First-principles data

We ran EDIP (force field) on 21H-SiC (-1.5% biaxial strain in the (0001) plane) and found that its volume is 10.1 A^3/atom. Experiment gives unstrained SiC (R3m) a volume of 10.33 Å³/atom (diffraction). We ran SevenNet-0 (machine-learned potential) on In$_3$S$_4$ (Fd$\bar{3}$m, No. 227) (+2% biaxial strain in the (001) plane) and found that its volume is 25.3 A^3/atom. In the lab, unstrained In3S4 (Fd-3m) shows a volume of 22.02 Å³/atom (diffraction). We ran rev-vdW-DF2 on VMoW$_2$Te$_8$ (P3m1, No. 156) (-1.5% biaxial strain in the (0001) plane) and found that its volume is 24.8 A^3/atom. We ran PBEsol on Pt2Sn3 (P21/m) and found that its volume is 22.3 A^3/atom. Experiment gives Pt2Sn3 (P63/mmc) a volume of 21.08 Å³/atom (diffraction). We ran r2SCAN on Pb$_3$Sn$_3$S$_2$Te$_4$ (Pm, No. 6) (-1% uniaxial strain along [100]) and found that its volume is 31.5 A^3/atom. We ran r2SCAN on Zn$_4$CdSe$_5$ (I$\bar{4}$m2, No. 119) and found that its volume is 23.9 A^3/atom. When B19 VPt (Pmma) (at 10 GPa) is calculated with PBEsol, the volume is 13.4 A^3/atom. When VPt (P4/mmm) at ambient pressure is measured, the volume is 14.08 Å³/atom (diffraction). We ran rev-vdW-DF2 on TlLiBr$_2$Cl$_2$ (Cm, No. 8) and found that its volume is 26.2 A^3/atom. When W$_3$MoS$_7$Te (P3m1, No. 156) is calculated with optB86b-vdW, the volume is 18.8 A^3/atom. When GaLiS$_2$ (I$\bar{4}$2d, No. 122) is calculated with vdW-DF2, the volume is 21.7 A^3/atom. Experiment gives GaLiS2 (Pna21) a volume of 20.01 Å³/atom (diffraction). When Au$_2$AgK$_2$FrSb$_2$ (C2/m, No. 12) is calculated with HSE06, the volume is 33.7 A^3/atom. We ran HSE06 on CoV$_{11}$ (Immm, No. 71) (+2.4% uniaxial strain along [001]) and found that its volume is 12.7 A^3/atom.